Simulation summary

At the DFT-PBEsol level, Ni₄SiPd₃ (space group #6) (↑↓↑↓ spin stacking of (010) planes) shows a calculated energy gap of 0.00 eV.
At the HSE06@PBE level, In₂PCl (space group #187) shows a calculated energy gap of 1.19 eV.
According to DFT-PBEsol, NiSi2 (space group Fm-3m) (at 16 GPa) has a calculated energy gap of 0.00 eV.
At the DFT-PBEsol level, AgTlSe₂ (silver thallium selenide) (space group #122) (1.5 GPa) shows a calculated energy gap of 0.00 eV. Experimentally, AgTlSe2 (phase not stated) at ambient pressure has a band gap of 0.72 eV.
According to DFT-HSE06, 1T-HfSe2 (space group P-3m1) has a calculated energy gap of 0.90 eV. In experiments on it, the band gap is 1.13 eV.
According to HSE03, Sc₂GaAlO₆ (scandium gallium aluminum oxide) (space group #146) has a calculated energy gap of 5.98 eV.
According to r²SCAN+D3(BJ), KLiTe (potassium lithium telluride) (space group #129) (biaxially strained by +1.5% in the (001) plane) has a calculated energy gap of 3.20 eV.
According to GW (G0W0 from PBE), thallium lead iodide (TlPbI₃) (space group #221) has a calculated energy gap of 1.79 eV. When TlPbI3 (perovskite-like) is measured, the band gap is 2.3 eV.
According to HSE06@PBE, Ca₃ZnF₈ (calcium zinc fluoride) (space group #65) has a calculated energy gap of 7.32 eV.
According to DFT-PBEsol, Gd₂SiWO₈ (space group #82) has a calculated energy gap of 2.78 eV.
At the GW (G0W0 from PBEsol) level, SiGe (space group C2/c) (at 2 GPa) shows a calculated energy gap of 0.89 eV. When Si0.5Ge0.5 (alloy, amorphous) is measured, the optical gap is 1.43 eV (film, hydrogenated a-Si,Ge:H, about 50 at.% Ge, magnetron sputtered, Tauc plot).
At the GW (G0W0 from PBEsol) level, InAlP₂ (indium aluminum phosphide) (space group #156) shows a calculated energy gap of 2.10 eV. In experiments on In0.5Al0.5P (zincblende random alloy, F-43m), the smallest direct gap is 2.6 eV (film, low-temperature optical absorption).